Simulation summary

We ran r²SCAN on Fr2RbRuF6 (space group Fm-3m) and found that its magnetic moment is 0.10 Bohr magnetons per atom. We ran r²SCAN+U on MgCdCo2F8 (space group Cmmm) and found that its magnetic moment is 0.00 Bohr magnetons per atom. When Eu(OH)F (space group C2/m) is calculated with r²SCAN, the magnetic moment is 1.75 Bohr magnetons per atom. When LiPuCl6 (space group P-31m) is calculated with r²SCAN+rVV10, the magnetic moment is 0.00 Bohr magnetons per atom. When SrYNiSe3 (space group C2/m) is calculated with r²SCAN, the magnetic moment is 0.00 Bohr magnetons per atom. We ran r²SCAN on TiCrCo (space group Amm2) and found that its magnetic moment is 0.21 Bohr magnetons per atom. We ran r²SCAN on Li2AgGeF8 (space group Cmmm) and found that its magnetic moment is 0.00 Bohr magnetons per atom. When GaMo4Te8 (space group F-43m) is calculated with r²SCAN+rVV10, the magnetic moment is 0.08 Bohr magnetons per atom. When V2Pd6Zn (space group Fmmm) is calculated with r²SCAN, the magnetic moment is 0.00 Bohr magnetons per atom. We ran r²SCAN on NaGd(NH2)4 (space group C2/c) and found that its magnetic moment is 0.00 Bohr magnetons per atom. When CaYPt (space group P-62m) is calculated with r²SCAN, the magnetic moment is 0.07 Bohr magnetons per atom. We ran r²SCAN on La3Y4In4 (space group Immm) and found that its magnetic moment is 0.22 Bohr magnetons per atom. Experimentally, Fe0.75Co0.25 (alloy, Im-3m) has a saturation moment per atom of 2.45 μB (magnetization). When Fe3Co (space group Cmme) is calculated with r²SCAN, the magnetic moment is 2.48 Bohr magnetons per atom. When NbV5Mo2 (space group I4/mmm) is calculated with r²SCAN, the magnetic moment is 0.28 Bohr magnetons per atom. When GdPt2InSi (space group P4/nmm) is calculated with r²SCAN, the magnetic moment is 0.00 Bohr magnetons per atom. When Ba3PdI2 (space group Immm) is calculated with r²SCAN+rVV10, the magnetic moment is 0.00 Bohr magnetons per atom. When Ca3Fe2W2O12 (space group R3m) is calculated with r²SCAN+U, the magnetic moment is 0.00 Bohr magnetons per atom. We ran r²SCAN+U on SrBiMnSbO6 (space group Pc) and found that its magnetic moment is 0.00 Bohr magnetons per atom. When Cs2BaZn3F12 (space group R-3m) is calculated with r²SCAN, the magnetic moment is 0.11 Bohr magnetons per atom. We ran r²SCAN+U+rVV10 on manganese tetrachloride (space group P2/c) and found that its magnetic moment is 0.60 Bohr magnetons per atom. We ran r²SCAN on LiMgZnF6 (space group P4_2nm) and found that its magnetic moment is 0.11 Bohr magnetons per atom. We ran r²SCAN+rVV10 on K3TlPu2S6 (space group C2/m) and found that its magnetic moment is 0.67 Bohr magnetons per atom. When K4Np3PuS8 (space group R-3m) is calculated with r²SCAN+rVV10, the magnetic moment is 1.06 Bohr magnetons per atom. We ran r²SCAN+U on NaBaCoF6 (space group P21/c) and found that its magnetic moment is 0.00 Bohr magnetons per atom. When Ca2MnRh2 (space group Immm) is calculated with r²SCAN, the magnetic moment is 0.00 Bohr magnetons per atom. When Nb3VMo (space group C2/m) is calculated with r²SCAN, the magnetic moment is 0.00 Bohr magnetons per atom. We ran r²SCAN+U+rVV10 on Fe2PdBr8 (space group C2/m) and found that its magnetic moment is 0.00 Bohr magnetons per atom. When YCo12B6 (R-3m) is measured, the saturation moment per atom is 0.289 μB (SrNi12B6 type, 77 K). We ran r²SCAN on YCo12B6 (space group R-3m) and found that its magnetic moment is 0.51 Bohr magnetons per atom. When Na2CaNbF8 (space group I-4m2) is calculated with r²SCAN, the magnetic moment is 0.08 Bohr magnetons per atom. We ran r²SCAN on CaCo4B (space group P6/mmm) and found that its magnetic moment is 0.00 Bohr magnetons per atom. When V2Rh3Pd3 (space group Pmmm) is calculated with r²SCAN, the magnetic moment is 0.03 Bohr magnetons per atom. We ran r²SCAN+U on Na3Zn2NiF9 (space group P-3m1) and found that its magnetic moment is 0.00 Bohr magnetons per atom.